Crystal, Symmetry, System, Functional, Remark, Result, experimental value
tetragonal CsAuI3 perovskite, -, (001) surface, r²SCAN+rVV10, -, surface energy 0.2 J/m2, -
FeSe2, No. 205, -, r²SCAN+rVV10, -, energy of formation -0.3 eV/atom, "FeSe2 (Pnnm): formation enthalpy -0.3755 eV/atom (powder, 298.15 K, assessed thermochemical data)"
HfSi, I41/amd, -, DFT (r2SCAN), -, density 10.16 g/cm³; energy above competing phases 11 meV/atom; cohesive energy 6.36 eV/atom; states at Fermi level 0.26 per eV per atom, HfSi (Pnma): density 10.28 g/cm³ (X-ray)
SrTi3O7, No. 11, -, DFT (r2SCAN), -, net moment 0.0 μB/atom, -
Pr2TeSe2, No. 122, -, hybrid DFT (HSE06), 4f levels left out, calculated band gap 1.6 eV, -
K5(CN2)2(NH2), No. 56, -, r²SCAN+rVV10, -, volume 16 Å³/atom, -
Y5Ni10Cu2, No. 44, helium interstitial defect (He_i), DFT (PBEsol), -, binding energy of one added He atom -0.92 eV; volume that one added He atom takes up 2.3 Å³; change of the cell's net moment with one He atom added 0.00 μB, -
MgTa2B6, No. 191, -, DFT (r2SCAN), -, energy of formation -0.6 eV/atom, -
ZnS2, No. 58, -, hybrid DFT (HSE06), -, energy of formation -0.5 eV/atom, -
PtAg2, No. 63, (131) surface, r²SCAN+rVV10, -, surface energy 1.5 J/m2, -
Ni4Cu4Bi3Sb, Fm-3m, -, r²SCAN+rVV10, -, volume 16 Å³/atom, -
monoclinic Li2ZrO3, No. 15, oxygen-site vacancy (V_O), "the study of a defect (r²SCAN, against HSE06's band edges)", -, mid-gap formation energy of an O vacancy at the oxygen-poor limit -1.49 eV, -